DFT results

When Pb2HfSnO6 (P4/mmm) is calculated with HSE, the calculated smallest direct gap is 3.631 eV. We ran GGA-PBEsol on GaAlNP (Pm) and found that its formation energy is -0.48 eV per atom. When NbAs (I41md) (on the lattice of NbP) is calculated with PET-MAD-S 1.6 (machine-learned potential), the bulk modulus is 230 GPa. In experiments on NbAs (tetragonal, I41md), the bulk modulus is 180 GPa (high-pressure XRD). We ran PET-OMat-S (machine-learned potential) on AlCu (P4/mmm) (-1.5% axial strain in the [110] direction) and found that its lowest optical phonon at the zone centre (negative if imaginary) is 204.9 cm⁻¹. When Pd3In2Bi2 (C2/m) is calculated with r²SCAN, the calculated band gap is 0.00 eV. When BiAlPAs (R3m) is calculated with GGA-PBEsol (remark: doubtful: it includes the strain energy of another functional's geometry), the formation energy is -0.04 eV per atom. When MoO2 (P4_2/mnm) (at the lattice parameters of PbO2) is calculated with DFT-LDA, the magnetic moment is 0.67 μB per atom. When ordered Sn0.1Ge0.8Si0.1 (Cm) is calculated with GGA-PBEsol (remark: doubtful), the shear modulus (Hill average) is 44.73 GPa, the Young's modulus (Hill average) is 108.9 GPa, the Poisson's ratio (Hill average) is 0.218, the Vickers hardness (empirical estimate) is 6.754 GPa, the longitudinal speed of sound in a polycrystal is 4.916 km/s and the transverse speed of sound in a polycrystal is 2.953 km/s. We ran HSE06@PBE on Ba2ZnTeO6 (Fm-3m) (+1% biaxial strain in the (001) plane) and found that its calculated smallest direct gap is 2.304 eV. When CsNbWO6 (Imma) ((100) plane strained biaxially by +1.5%) is calculated with r²SCAN, the hole mass (harmonic mean over directions) is 1.646 m_e, the energy relative to the unstrained cell is 5.993 meV/atom and the mean in-plane stress, positive in tension is 4.042 GPa. We ran GLLB-SC on Mg3CdS4 (P-43m) and found that its electron effective mass is 0.28 electron masses. When InGa2N2As (P3m1) is calculated with MACE-MPA-0 (machine-learned potential), the volume is 16.7 Å³ per atom.